{"compound": "α-GeTe", "space_group": "R3m", "system": "-1.6% biaxial strain in the (10-10) plane", "lab value": "unstrained GeTe (Fm-3m): volume 27.16 Å³/atom (diffraction)", "method": "mBEEF", "volume per atom [Å³/atom]": 26}
{"compound": "Ag₂CaSnCl₆ (silver calcium tin chloride)", "space_group": "R3", "method": "PBE0", "lowest ω_opt(Γ) (< 0 if imaginary) [cm⁻¹]": 29.98}
{"compound": "MoCo₂NiAl₂ intermetallic", "space_group": "I4mm", "method": "SevenNet-l3i5 (machine-learned potential)", "Hill-averaged shear modulus GH [GPa]": 69.64, "Young's modulus (Voigt–Reuss–Hill average) [GPa]": 187.1, "Γ-point frequency of the computational cell's topmost phonon branch [cm⁻¹]": 392.2, "ΔH_mix relative to MoNi₃Al₂ (P4/mmm) and MoCo₃Al₂ (P4/mmm) [meV atom⁻¹]": -5.154, "polycrystalline Poisson's ratio ν (Hill average)": 0.343, "longitudinal acoustic velocity (polycrystalline average) [km/s]": 6.319}
{"compound": "ordered Rb₂Se₀.₅Te₀.₅", "space_group": "R-3m", "system": "-1.2% biaxial strain parallel to (11-20)", "method": "DFT-LDA", "E(ε) − E(0) [meV atom⁻¹]": 0.941, "average in-plane stress (tensile positive) [GPa]": -0.294}
{"compound": "Cs₂HgBr (cesium mercury bromide)", "space_group": "Cmcm", "method": "DFT (PBEsol)", "remark": "without LO-TO splitting", "highest optical phonon frequency at Γ [cm⁻¹]": 82}
{"compound": "titanium monosulfide", "space_group": "P6₃/mmc", "system": "under biaxial strain of -2.4% in the (10-10) plane, other dimensions fixed", "method": "r2SCAN meta-GGA", "average Fermi velocity [10⁵ m/s]": 2.901, "E(ε) − E(0) [meV atom⁻¹]": 20.05, "average in-plane stress (tensile positive) [GPa]": -9.672}
{"compound": "Be₃ZnSe₄ (beryllium zinc selenide)", "space_group": "P-43m", "method": "r2SCAN meta-GGA", "Γ-point frequency of the computational cell's topmost phonon branch [cm⁻¹]": 551.7, "ΔH_mix relative to ZnSe (F-43m) and BeSe (F-43m) [meV atom⁻¹]": 24.73}
{"compound": "wurtzite ZnTe", "space_group": "P63mc", "lab value": "ZnTe (P63mc): band gap 2.3 eV (nanostructure, micro-photoluminescence of single nanowires at room temperature)", "method": "WC", "computed minimum direct energy gap [eV]": 1.283}
{"compound": "MgAs₂ (magnesium arsenide)", "space_group": "I4₁22", "method": "WC", "computed energy band gap [eV]": 0.7}
{"compound": "AlSiCN", "space_group": "P3m1", "system": "-1.5% biaxial strain parallel to (11-20)", "method": "HSE12s", "computed energy band gap [eV]": 4.5}
{"compound": "Cs2NiO2", "space_group": "I4/mmm", "method": "r²SCAN+rVV10", "computed energy band gap [eV]": 1.9}
{"compound": "Zn₃PbSe₂Te₂", "space_group": "Cm", "method": "HSE06 hybrid DFT", "computed energy band gap [eV]": 1.6}